PBEsol run on MgCdGe2As4 (I-4), +1% uniaxial strain along [100] finished: cell volume per atom = 25 Å^3/atom
r²SCAN+rVV10 run on TaMnIrAl (F-43m) finished: cell volume per atom = 14 Å^3/atom
r2SCAN run on NiCo4Pd (P2/m) finished: cell volume per atom = 11 Å^3/atom
PET-OMAD-S (machine-learned potential) run on Cd2SeTe (Pmm2) finished: cell volume per atom = 31 Å^3/atom
rVV10 run on SnMoS4 (R3m) finished: cell volume per atom = 21 Å^3/atom
HSE06 run on Li2HfN2 (P-3m1) finished: cell volume per atom = 10 Å^3/atom
r2SCAN run on WC-type molybdenum monophosphide finished: cell volume per atom = 14 Å^3/atom [observed: volume = 14.35 Å³/atom (diffraction)]
PET-OMat-S (machine-learned potential) run on CdAl2GeSbAs3 (Cm) finished: cell volume per atom = 26 Å^3/atom
PBEsol run on K2CdBr2Cl2 (C2/m) finished: cell volume per atom = 30 Å^3/atom
PBEsol run on InGa3AsSb3 (Pm) finished: cell volume per atom = 29 Å^3/atom
SevenNet-0 (machine-learned potential) run on KGeO6I (P312) finished: cell volume per atom = 15 Å^3/atom
r2SCAN run on Pd5Al (P4/mmm) finished: cell volume per atom = 15 Å^3/atom
LDA run on Rh2PtCu2Al3 (Cmm2) finished: cell volume per atom = 13 Å^3/atom
PBEsol run on NaLi2Zr3Rh3Sn3 (Imm2), at 6 GPa finished: cell volume per atom = 16 Å^3/atom
r2SCAN run on ordered HgS0.625Te0.375 (P3m1) finished: cell volume per atom = 29 Å^3/atom
HISS run on W8Hg (I4/mmm), +3.6% uniaxial strain along [001] finished: cell volume per atom = 16 Å^3/atom
r²SCAN+rVV10+SOC run on VAl (P2_1/m) finished: cell volume per atom = 14 Å^3/atom
HISS+SOC run on W2Mo2Si7Ge (I4mm), at 3 GPa finished: cell volume per atom = 13 Å^3/atom
TPSS run on Cd2HgS2Te (Imm2) finished: cell volume per atom = 29 Å^3/atom
PBEsol run on CsNa2RhCl6 (R-3) finished: cell volume per atom = 30 Å^3/atom
r²SCAN+D3(BJ) run on CdO (P3m1) finished: cell volume per atom = 16 Å^3/atom [observed: CdO (Fm-3m): volume = 12.94 Å³/atom (diffraction)]
r2SCAN run on Ti2MoCu (Fm-3m) finished: cell volume per atom = 15 Å^3/atom
HSE06 run on Be4CdTe5 (I-4m2), +1.6% uniaxial strain along [001] finished: cell volume per atom = 25 Å^3/atom
TM run on CaLuSeS (R3m) (remark: doubtful: the cell isn't fully relaxed) finished: cell volume per atom = 22 Å^3/atom